Simulation summary

r²SCAN predicts that HfTiNbN3 [I4mm] has an average volume per atom of 11 Å3/atom.
Experimentally, BaCu2Se2 (I4/mmm) has a volume of 21.52 Å³/atom (diffraction). CHGNet 0.3.0 (machine-learned potential) gives BaCu2Se2 [I4/mmm] an average volume per atom of 22 Å3/atom.
Measurements on NaHF2 (R-3m) find a volume of 11.98 Å³/atom (diffraction). r²SCAN predicts that NaHF2 [R-3m] has an average volume per atom of 11 Å3/atom.
In the lab, unstrained GaAs (F-43m) shows a volume of 22.59 Å³/atom (diffraction). r²SCAN predicts that zinc-blende GaAs [F-43m] (under uniaxial strain of -1.2% in the [110] direction) has an average volume per atom of 23 Å3/atom.
PET-OMAD-S (machine-learned potential) predicts that delafossite YCuO2 [R-3m] has an average volume per atom of 15 Å3/atom.
GFN1-xTB (tight binding) predicts that GaInN2 [P3m1] has an average volume per atom of 15 Å3/atom.
r²SCAN gives SnZnY [P63/mmc] an average volume per atom of 23 Å3/atom.
Measurements on unstrained BAs (F-43m) find a volume of 13.63 Å³/atom (diffraction). PBEsol gives cubic BAs [F-43m] (+1.6% biaxial strain in the (111) plane) an average volume per atom of 14 Å3/atom.
When KF (Fm-3m) is measured, the volume is 19.11 Å³/atom (diffraction). PBE predicts that KF [Fm-3m] has an average volume per atom of 20 Å3/atom.
r²SCAN predicts that Mg2Na [Cmcm] has an average volume per atom of 26 Å3/atom.
optB86b-vdW predicts that NbW2CN2 [P3m1] has an average volume per atom of 11 Å3/atom.
MACE-MPA-0 (machine-learned potential) predicts that RbO3Br [R3m] (remark: doubtful: it relaxed to a cell whose proportions differ from the given one's by over 8%) has an average volume per atom of 20 Å3/atom.
PBEsol predicts that Nb2ZrHfN4 [P-6m2] has an average volume per atom of 11 Å3/atom.
Experimentally, Li2O (Fm-3m) has a volume of 8.26 Å³/atom (diffraction). PBE predicts that Li2O [Fm-3m] has an average volume per atom of 8 Å3/atom.
PBEsol gives Cu3Au-type Au3Pd an average volume per atom of 16 Å3/atom.
In the lab, PdO (P42/mmc) at ambient pressure shows a volume of 12.23 Å³/atom (diffraction). r²SCAN predicts that palladinite (PdO) (at 15 GPa) has an average volume per atom of 12 Å3/atom.
Experiment gives unstrained SiC (F-43m) a volume of 10.35 Å³/atom (diffraction). EDIP (force field) predicts that β-SiC (under uniaxial strain of +2% in the [110] direction) has an average volume per atom of 10 Å3/atom.
r²SCAN gives CuAu-ordered AlGaAs2 [P-4m2] (under uniaxial strain of -0.8% in the [001] direction) an average volume per atom of 23 Å3/atom.
As measured, Cu2O (Pn-3m) has a volume of 12.96 Å³/atom (diffraction). WC gives Cu2O [Pn-3m] an average volume per atom of 13 Å3/atom.
In the lab, SnO2 (P42/mnm) shows a volume of 11.92 Å³/atom (diffraction). LDA gives rutile SnO2 [P42/mnm] an average volume per atom of 12 Å3/atom.
In the lab, unstrained InN (P63mc) shows a volume of 15.39 Å³/atom (diffraction). PBEsol predicts that hexagonal InN (+1.2% equibiaxial strain in (0001)) has an average volume per atom of 16 Å3/atom.
PET-OMat-S (machine-learned potential) gives TiSi3C4 [P-4m2] (+2% equibiaxial strain in (001)) an average volume per atom of 11 Å3/atom.
r²SCAN gives PtRu2 [P-3m1] an average volume per atom of 14 Å3/atom.
Experimentally, HgTe (F-43m) has a volume of 34.01 Å³/atom (diffraction). LDA predicts that HgTe [F-43m] has an average volume per atom of 34 Å3/atom.